DFT results

orthorhombic RbLaAs [Imm2, #44], using the KLaAs cell parameters by PBEsol => density of states N(E) averaged over approximately E_F ± 0.2 eV 0.671 states/eV per atom
monoclinic LuGaCl6 [C2, #5], using the InGaCl6 cell parameters by r2SCAN => calculated bandgap energy 4.20 eV
monoclinic Cs2TiBr4I2 [C2/m, #12], using the Rb2TiBr4I2 cell parameters by HSE06 => calculated bandgap energy 2.28 eV; vs measured: unstrained Cs2TiBr4I2 (phase not stated): band gap = 1.38 eV
tetragonal CClN [P4/nmm, #129] by r2SCAN+rVV10 => effective mass of electrons 0.80 m0
Ga2Te3 [P61] by r2SCAN0 => calculated minimum direct band gap 2.296 eV
monoclinic SrScAuSe3 [P21/m, #11] by r2SCAN => ΔE_f -1.59 eV/atom
monoclinic Re2S2SeTe [Pm, #6] by vdW-DF => density of states N(E) averaged over approximately E_F ± 0.2 eV 0.333 states/eV per atom
monoclinic C2H8FN4O4P [Cc, #9] by HSE06+D3 => mean atomic volume 9.2 Å³/atom; vs measured: volume = 9.40 Å³/atom (120 K, diffraction)
tetragonal MgCd6ZnS8 [P-42m, #111], at a pressure of 2 GPa by PET-OMat-S (machine-learned potential) => mean atomic volume 24.1 Å³/atom
rhombohedral Sn5Se6 [R-3m, #166], under biaxial strain of +2% in the (0001) plane by r2SCAN+rVV10 => density of states N(E) averaged over approximately E_F ± 0.4 eV 0.419 states/eV per atom, E_strain 4.554 meV/atom, mean in-plane stress σ_∥ (positive = tensile) 1.286 GPa
chalcopyrite silver selenogallate [I-42d, #122] by PBEsol => mean atomic volume 24.3 Å³/atom; vs measured: volume = 24.26 Å³/atom (diffraction)
trigonal La3LuSc2O9 [P3m1, #156] by DD-PBE0 => calculated minimum direct band gap 4.766 eV
PuPt2Si2 [P4/nmm] by vdW-DF2 (remark: not the ground state) => calculated bandgap energy 0.00 eV
Ca2Sc3S6 [C2/m] by HISS => calculated bandgap energy 0.00 eV
tetragonal CoAuCu2In8 [I4/mmm, #139] by PET-OMat-S (machine-learned potential) => mean atomic volume 21.9 Å³/atom
orthorhombic Ca2LaInS4 [Imma, #74], ordered Imma structure with 62% unlike-atom pairs by r2SCAN+rVV10 (remark: doubtful: the gap is so narrow that the bands may be crossed or inverted) => calculated bandgap energy 0.06 eV